rev-vdW-DF2 gives Pb2Si3C4Ge (space group P3m1) (+1.5% biaxial strain in the (0001) plane) a DOS near E_F (about ±0.2 eV) of 0.164 states/eV per atom, an energy relative to the unstrained structure of 6.680 meV/atom and an average in-plane normal stress (+ tensile, − compressive) of 4.641 GPa.
EAM (force field) predicts that Zr2PdNi (space group P4/mmm) (remark: doubtful: it relaxed to a cell whose proportions differ from the given one's by over 8%) has an average volume per atom of 17.8 Å^3/atom.
PBEsol gives GaAlAsSb (space group P3m1) (remark: doubtful: the gap is so narrow that the bands may be inverted) a m_e* of 0.11 m_e.
SevenNet-0 (machine-learned potential) predicts that PbZrS2F2 (space group No. 99) has a B_0 of 25 GPa.
MS2 gives NaLiSc2Se4 (space group No. 123) a theoretical band-gap energy of 0.19 eV.
Stillinger-Weber (force field) predicts that cubic CdS (space group No. 216) ((001) biaxial strain, ε_∥ = -1.5%, ε_⊥ = 0) has an energy relative to the unstrained structure of 5.207 meV/atom and an average in-plane normal stress (+ tensile, − compressive) of -2.303 GPa.
AM05 gives InF3 (space group R-3c) (at 5 GPa) an average volume per atom of 13.1 Å^3/atom. As measured, InF3 (R-3c) at ambient pressure has a volume of 15.19 Å³/atom (diffraction).
LDA gives HfV3C4 (space group No. 12) a DOS near E_F (about ±0.2 eV) of 0.499 states/eV per atom.
PBEsol predicts that ScCu2AlO4 (space group No. 12) (remark: doubtful) has an orientationally averaged effective hole mass (harmonic average) of 5.424 m_e.
SevenNet-l3i5+D3(BJ) (machine-learned potential) gives Sr2ScNbO6 (space group No. 15) a lowest optical-branch frequency at the BZ center (negative for an imaginary mode) of -69.72 cm-1.
SevenNet-0 (machine-learned potential) gives a two-dimensional crystal of MoO3 (biaxially strained in plane by +2.4%) an energy relative to the unstrained structure of 7.788 meV/atom and an average in-plane stress (tensile positive) of 2.555 N/m.
LDA predicts that Ti2NbN3 (space group Cmcm) (remark: doubtful: it includes the strain energy of another functional's geometry) has a formation enthalpy of -1.91 eV per atom.
LDA predicts that CuIn2O4 (space group No. 227) has a net spin moment of 0.14 μ_B/atom.
PBEsol gives AlP (space group R-3m) a B_0 of 77 GPa. Experimentally, AlP (F-43m) has a bulk modulus of 95 GPa.
PBEsol gives NaYGe2O6 (space group No. 123) (under an applied pressure of 16 GPa) a theoretical smallest valence-to-conduction band gap at the same k-point of 2.847 eV.
PBEsol gives BaSi2 (space group No. 191) a lowest optical-branch frequency at the BZ center (negative for an imaginary mode) of -82.39 cm-1.